First-principles data

1. copper(II) selenate (space group Cmcm, #63): HSE06 maximum local spin moment 0.802 μ_B [experimental value: CuSeO4 (Pnma): ordered moment = 0.9 μB (for Cu, 7.2 K)]
2. Ca2Ni12As7 (space group P-6, #174): PBE maximum local spin moment 0.000 μ_B
3. lithium chromite (space group C2/m, #12): r2SCAN maximum local spin moment 2.798 μ_B [experimental value: LiCrO2 (R-3m): ordered moment = 2.68 μB (for Cr, neutron diffraction)]
4. CsRb2Co2F9 (space group P63/mmc, #194): r2SCAN maximum local spin moment 3.190 μ_B